Computed values

A neutral vacant nitrogen site in monoclinic Sr₅Ge₂N₆ in C2/c, monoclinic was studied in DFT (r2SCAN), where its ΔM_tot per vacancy equals 1 Bohr magnetons.
tetragonal rhodium dioxide (RhO₂) in P4₂/mnm, tetragonal was studied in DFT-PBEsol, where its formation energy from the elements equals -0.90 eV/atom. In experiments on it, the formation enthalpy is -245 kJ/mol (extrapolated from measurements at 850 to 1,050 K, at 298 K, from a solid-state electrochemical cell's emf).
Within DFT (r2SCAN), trigonal AlCr₂O₆ in P321, trigonal is found to have a shear modulus of 139 GPa and a modulus of elasticity of 349 GPa.
Within DFT (r2SCAN), monoclinic Li₃CoFe₂O₆ in C2/m, monoclinic is found to have a B_0 of 138 GPa.